At the DFT (PBEsol) level, CdAs2 (I4122) (at 1 GPa) (remark: doubtful: the gap is so narrow that the bands may be inverted) shows a hole mass (harmonic mean over directions) of 0.164 m_e. Measurements on CdAs2 (I4122) at ambient pressure find a hole mass of 0.094 m_e (along c, cyclotron resonance).
According to PBE+D3(BJ), wurtzite beryllium selenide (P6₃mc) has a computed band gap of 3.17 eV. As measured, BeSe (F-43m) has a band gap of 4.2 eV.
At the SevenNet-0 (machine-learned potential) level, PtCuAl intermetallic (P3m1) (remark: without LO-TO splitting) shows a top optical phonon of 410 cm-1.
According to WC, CsCl-type MgPd (Pm-3m) (remark: doubtful: the k-mesh, or the interpolation on it, may be too coarse) has a density of states within about 0.2 eV of the Fermi level of 0.437 states/eV per atom and a mean Fermi velocity of 8.200 10⁵ m/s.